Simulation summary

LAK predicts that face-centered cubic elemental rhodium has a bulk modulus of 223 GPa. In experiments on it, the bulk modulus is 264 GPa (fcc, ultrasound).

MACE-MPA-0 (a learned potential that was trained on PBE), at its own relaxed structure and not DFT's predicts that eta-TiNi3 (P63/mmc) has a formation energy of -0.47 eV atom⁻¹. In experiments on it, the formation enthalpy is -140.3 kJ/mol, or -0.3635 eV/atom.

revPBE+D3 gives trigonal disodium sulfite (P-3) a cell parameter a of 5.489 angstrom and a cell parameter along the c axis of 6.029 angstrom. Experimentally, it has a = 5.459, c = 6.165 Å.

PBE predicts that corundum-type divanadium trioxide (R-3c) has a cell volume per atom of 9.9 Å3/atom. Experiment gives it a volume of 9.91 Å³/atom (diffraction).

r²SCAN with independent particles and G0W0's gap predicts that chalcopyrite cadmium germanium diphosphide (r2SCAN-optimized structure) (remark: at long wavelengths) has an index of refraction of 3.18 and a birefringence Δn of 0.00811. When CdGeP2 (I-42d) is measured, the refractive index is 3.15 (chalcopyrite, at 10600 nm) and the size of the birefringence is 0.0551 (at 850 nm, optically positive, prism).

revPBE+D3 predicts that K3GdF6 (P21/c) (remark: the highest polar mode's) has an ω_TO(Γ) of 356 1/cm.

vdW-DF-cx gives cubic In₃Ce (Pm-3m) (remark: in its own antiferromagnetic order) a total magnetic moment per atom of 0.00 Bohr magnetons per atom.

revPBE+D3 predicts that rhombohedral AgAsSe₂ (R-3m) has a cell parameter a of 3.842 angstrom and a cell parameter along the c axis of 19.133 angstrom. In the lab, it shows a = 3.915, c = 20.376 Å (diffraction).

HSE06+D3 gives wulfenite (lead molybdenum oxide) (I4₁/a) (remark: D3 may have made this false) a cell volume per atom of 14.6 Å3/atom. Experiment gives it a volume of 14.90 Å³/atom (diffraction).

r2SCAN gives alpha-dibismuth tritelluride (geometry from r2SCAN plus rVV10 nonlocal correlation) (remark: of the electrons alone, at long wavelengths) an index of refraction of 4.92 and a birefringence Δn of 0.997. As measured, Bi2Te3 (R-3m) has a refractive index of 9.2.

r²SCAN, Reuss's bound at 300 K gives titanium aluminium carbide 312 MAX phase a bulk modulus of 161 GPa. In the lab, it shows a bulk modulus of 156 GPa (MAX phase).

HSEsol gives monoclinic Nb₂Cs₃AsSe₁₁ (Cc) a calculated energy band gap of 1.94 eV.

PBE0 gives monoclinic Bi₄Pb₇Se₁₃ (C2/m) a cell parameter a of 14.194 angstrom, a cell parameter along the b axis of 4.246 angstrom, a cell parameter along the c axis of 23.905 angstrom and an angle β between lattice vectors a and c of 96.75 degrees. Experimentally, Bi4Pb7Se13 (C2/m) has a = 13.991, b = 4.262, c = 23.432 Å (300 K, on the paper's own axes).

evGW0 predicts that orthorhombic Zn₂BaAs₂ (r2SCAN-optimized structure) has a calculated energy band gap of 0.98 eV. Experimentally, Zn2BaAs2 (tetragonal ThCr2Si2-type (beta), I4/mmm) has a band gap of 0.23 eV (ceramic, four-probe dc conductivity).

PBE gives rhombohedral gadolinium ferroborate (R32) a cell parameter a of 9.639 angstrom. Experimentally, it has a = 9.52, c = 7.544 Å (trigonal huntite type, single crystal, 293 K, hexagonal setting, single-crystal X-ray diffraction).

HSE06 gives Y₃Al₅O₁₂ garnet an ω_max(Γ) with LO-TO splitting of 871 1/cm.

AM05 predicts that TiFe (Pm-3m) has an elastic modulus C33 of 419 GPa, an elastic modulus C44 of 78.1 GPa and an elastic modulus C66 of 78.1 GPa. Experimentally, it has a C44 of 74.9 GPa (B2 (CsCl type), ultrasonic resonance and velocity).

r²SCAN+rVV10 gives cubic YGG (Ia-3d) an atomisation energy per atom of 6.00 eV atom⁻¹.

r²SCAN+rVV10 predicts that erlichmanite (osmium(IV) sulfide) has a cell parameter a of 5.625 angstrom. Measurements on OsS2 (Pa-3) find a = 5.619 Å (cubic).

AM05 predicts that cubic PdErSb (F-43m) has a cell volume per atom of 22.5 Å3/atom.

AM05 predicts that A15 AuNb₃ has a formation energy of -0.13 eV atom⁻¹.

HSEsol gives tetragonal Tl₂TeBr₆ (P4/mnc) a calculated energy band gap of 2.67 eV. As measured, Tl2TeBr6 (P4/mnc) has an optical gap of 2.06 eV (optical).

BEEF-vdW predicts that cubic barium metatitanate has a bulk modulus of 158 GPa. In experiments on it, the bulk modulus is 200 GPa (cubic perovskite).

BLYP predicts that monoclinic perovskite bismuth manganese trioxide (C2/c) has an ω_max(Γ) with LO-TO splitting of 585 1/cm.